Q: What does PET-OMAD-S (machine-learned potential) give for Ba$_2$CaSeO$_6$ (space group #225)?
A: The κ$_l$,avg (300 K) is 5.677 W/(m·K) and the lattice thermal conductivity (κ$_{xx}$ + κ$_{yy}$ + κ$_{zz}$)/3 at 300 K with one isotope per element is 5.758 W/(m·K).

Task: estimate the GGA-PBEsol result for Zr$_3$HfO$_8$ (space group #121) (remark: doubtful: two programs disagree under PBEsol).
Answer: κ$_l$,avg (300 K) 3.753 W/(m·K) and lattice thermal conductivity (κ$_{xx}$ + κ$_{yy}$ + κ$_{zz}$)/3 at 300 K with one isotope per element 3.759 W/(m·K)

Task: estimate the GGA-PBEsol result for HgTe (space group F-43m) (remark: doubtful: two programs disagree under PBEsol).
Answer: κ$_l$,avg (300 K) 2.263 W/(m·K) and lattice thermal conductivity (κ$_{xx}$ + κ$_{yy}$ + κ$_{zz}$)/3 at 300 K with one isotope per element 2.273 W/(m·K)
When HgTe (F-43m) is measured, the thermal conductivity is 0.02 W/(cm K), or 2 W/(m K).

Q: What does PET-OMat-S+D3(BJ) (machine-learned potential) give for lanthanum yttrium oxide (LaYO$_3$) (space group #148)?
A: The κ$_l$,avg (300 K) is 6.409 W/(m·K), the κ$_{lat}$ ⊥ c at 300 K is 6.565 W/(m·K), the c-axis lattice thermal conductivity at 300 K is 6.097 W/(m·K) and the lattice thermal conductivity (κ$_{xx}$ + κ$_{yy}$ + κ$_{zz}$)/3 at 300 K with one isotope per element is 6.410 W/(m·K).

Q: What does PET-MAD-S 1.6 (machine-learned potential) give for Ga$_2$AlN$_3$ (space group #156) (pressurized to 5 GPa)?
A: The κ$_l$,avg (300 K) is 158.7 W/(m·K), the κ$_{lat}$ ⊥ c at 300 K is 176.6 W/(m·K), the c-axis lattice thermal conductivity at 300 K is 122.8 W/(m·K) and the lattice thermal conductivity (κ$_{xx}$ + κ$_{yy}$ + κ$_{zz}$)/3 at 300 K with one isotope per element is 180.3 W/(m·K).

Q: What does PET-OMat-S (machine-learned potential) give for MgZn2O3 (space group I-4m2)?
A: The κ$_l$,avg (300 K) is 31.07 W/(m·K), the κ$_{lat}$ ⊥ c at 300 K is 34.14 W/(m·K) and the lattice thermal conductivity (κ$_{xx}$ + κ$_{yy}$ + κ$_{zz}$)/3 at 300 K with one isotope per element is 33.29 W/(m·K).

Task: estimate the PET-MAD-S 1.6 (machine-learned potential) result for half-Heusler titanium cobalt antimonide.
Answer: κ$_l$,avg (300 K) 25.23 W/(m·K) and lattice thermal conductivity (κ$_{xx}$ + κ$_{yy}$ + κ$_{zz}$)/3 at 300 K with one isotope per element 25.94 W/(m·K)
Experiment gives TiCoSb (F-43m) a thermal conductivity of 12 W/(m K) (300 K).

Q: What does r²SCAN give for NaBeAs (space group #187) (remark: doubtful: two programs disagree under PBEsol)?
A: The κ$_l$,avg (300 K) is 9.768 W/(m·K), the κ$_{lat}$ ⊥ c at 300 K is 13.18 W/(m·K) and the lattice thermal conductivity (κ$_{xx}$ + κ$_{yy}$ + κ$_{zz}$)/3 at 300 K with one isotope per element is 9.768 W/(m·K).